Calculations on copper thiogallate (P4/mmm) (ε_[001] = -1.6%, uniaxial) with DFT (LDA) yield a volume of 15 Å³/atom. Experimentally, unstrained CuGaS2 (I-42d) has a volume of 18.72 Å³/atom (diffraction).
With PET-OMat-S (machine-learned potential), we obtain for wurtzite-derived magnesium germanium nitride ((001)-plane biaxial strain: +0.75%) a volume of 12 Å³/atom.
With DFT-PBE, we obtain for the mercury lead selenide HgPbSe2 (P3m1) a volume of 36 Å³/atom.
Calculations on IrPtCuAl3 intermetallic (P4mm) with DFT-PBEsol yield a volume of 14 Å³/atom.
With DFT-PBE, we obtain for HfZrGe2O8 (I-4) (ε_[110] = +0.5%, uniaxial) a volume of 11 Å³/atom.
Calculations on tantalum monophosphide (P-62m) with DFT-PBEsol yield a volume of 17 Å³/atom.
With MACE-MPA-0 (machine-learned potential), we obtain for GaAl2As3 (Imm2) (-1.2% uniaxial strain along [100]) a volume of 23 Å³/atom.
Calculations on tantalum digermanide (I4/mmm) (ε_[100] = +2%, uniaxial) with DFT (LDA) yield a volume of 16 Å³/atom. Measurements on unstrained TaGe2 (P6222) find a volume of 15.79 Å³/atom (diffraction).